DFT results

| Formula | Symmetry | Case | Theory | Remark | Result | observed |
|---|---|---|---|---|---|---|
| RbAlO<sub>2</sub> | Fd-3m | ε<sub>biax</sub> = +1.6% in the (111) plane | PET-OMAD-S (machine-learned potential) | - | energy relative to the unstrained cell 5.330 meV/atom; mean in-plane stress, positive in tension 3.201 GPa | - |
| HgAs<sub>2</sub>O<sub>6</sub> | P-31m | - | DFT (PBEsol) | - | lattice constant a 4.907 Å; lattice constant c 5.009 Å; density 7.097 g/cm³; mean distance to the nearest neighbour 1.911 Å | a = 4.85, c = 4.985 Å (293 K, diffraction) |
| L10 NiFe | P4/mmm | at 5 gigapascals | PET-OMat-S (machine-learned potential) | - | volume 11 Å³/atom | NiFe (P4/mmm) at ambient pressure: volume = 11.49 Å³/atom (diffraction) |
| YIn<sub>3</sub>N<sub>4</sub> | Pm-3m | - | DFT-LDA | - | theoretical band gap 0.0 eV | - |
| HfZrO4 | I-4m2 | - | HSE06 hybrid DFT | - | theoretical smallest direct gap 5.989 eV | - |
| Tm<sub>2</sub>Ho<sub>3</sub>Fe<sub>2</sub>Cd<sub>4</sub> | Pbam | - | DFT (PBE) | - | lattice constant a 7.760 Å; lattice constant b 17.93 Å; lattice constant c 3.630 Å | - |
| Zn3S2Se | Cc | -2.4% uniaxial strain along [100], other dimensions held | PET-OMat-S (machine-learned potential) | - | energy relative to the unstrained cell 4.439 meV/atom; uniaxial stress, positive in tension -2.839 GPa | - |
| Pb<sub>2</sub>HfTiO<sub>6</sub> | P4mm | - | DFT (PBEsol) | - | elastic constant C13 88.72 GPa; elastic constant C33 149.0 GPa; elastic constant C44 31.28 GPa; Poisson's ratio (Hill average) 0.325; longitudinal speed of sound in a polycrystal 4.648 km/s; transverse speed of sound in a polycrystal 2.366 km/s | - |
| Sr<sub>2</sub>RuTaO<sub>6</sub> | P4/mmm | - | MACE-MPA-0 (machine-learned potential) | - | elastic constant C44 56.60 GPa | - |
| bcc W | - | - | DFT (PBEsol) | - | density of states within about 0.2 eV of the Fermi level 0.440 states/eV per atom; mean Fermi velocity 8.272 10⁵ m/s; shear modulus (Hill average) 161.3 GPa; Young's modulus (Hill average) 415.3 GPa; elastic constant C11 552.0 GPa; elastic constant C12 212.8 GPa | shear modulus = 150 GPa, Young's modulus = 407 GPa (wire), C11 = 522.4 GPa (bcc, 298 K), C12 = 204.53 GPa (bcc, single crystal, 300 K) |
| GaZnAuAs₂ | P2/m | in the AgZnGaAs₂ lattice | DFT (PBE) | - | density of states within about 0.2 eV of the Fermi level 0.334 states/eV per atom | - |
| alpha-cristobalite SiO<sub>2</sub> | P4<sub>1</sub>2<sub>1</sub>2 | at 1.5 gigapascals | non-SCC DFTB (tight binding) | - | lowest optical phonon at the zone centre (negative if imaginary) 55.81 cm⁻¹ | - |
| Mo<sub>2</sub>CSi | R-3m | - | DFT (PBE) | - | energy of formation -0.1 eV/atom | - |
| Co2Cu3 | R-3m | - | DFT (PBEsol) | doubtful: it includes the strain energy of another functional's geometry | energy of formation 0.1 eV/atom | - |
| NaMn<sub>7</sub>O<sub>7</sub>F | P3m1 | uniaxial strain ε = +1.6% along [0001] | DFT (PBE) | not the ground state | lattice constant a 3.435 Å; lattice constant c 22.19 Å; density 3.943 g/cm³; mean distance to the nearest neighbour 2.080 Å; shortest distance from Mn to its first shell of neighbours 2.050 Å; longest distance from Mn to its first shell of neighbours 2.139 Å | - |
| Sc2PBr | P4/mmm | at 4 GPa | DFT (PBE) | - | volume 18 Å³/atom | - |
| Ta<sub>5</sub>CrC<sub>3</sub>N<sub>3</sub> | Imm2 | - | DFT (PBEsol) | - | volume 11 Å³/atom | - |
| Zr<sub>2</sub>CrSi<sub>6</sub> | C222 | ε<sub>biax</sub> = -1.2% in the (100) plane | DFT (PBE) | - | lattice constant a 4.830 Å; lattice constant b 8.433 Å; lattice constant c 6.582 Å; density 4.992 g/cm³; mean distance to the nearest neighbour 2.533 Å; shortest distance from Zr to its first shell of neighbours 2.629 Å | - |
| Cu<sub>2</sub>InScO<sub>4</sub> | P-3m1 | - | DFT (PBEsol) | doubtful | static permittivity 11 | - |
| LaScB<sub>2</sub>Te<sub>6</sub> | R-3 | - | DFT (PBEsol) | doubtful | mean electron mass 0.67 m_e | - |
| Li₃WBr₆ | Fm-3m | - | LAK | doubtful: it includes the strain energy of another functional's geometry | energy of formation -0.9 eV/atom | - |
| MnZnCo<sub>4</sub>S<sub>8</sub> | F-43m | - | PET-OMat-S (machine-learned potential) | without LO-TO splitting | top optical phonon 385 cm-1 | - |
| NaS | P6<sub>3</sub>/mmc | at 6 gigapascals | DFT-LDA | - | volume 18 Å³/atom | NaS (R-3m) at ambient pressure: volume = 26.23 Å³/atom (diffraction) |
| Sc<sub>2</sub>InN<sub>3</sub> | Immm | uniaxial strain ε = -3% along [010] | DFT (PBE) | - | lattice constant a 3.280 Å; lattice constant b 4.451 Å; lattice constant c 9.785 Å; density 5.736 g/cm³; mean distance to the nearest neighbour 2.227 Å; shortest distance from In to its first shell of neighbours 2.225 Å | - |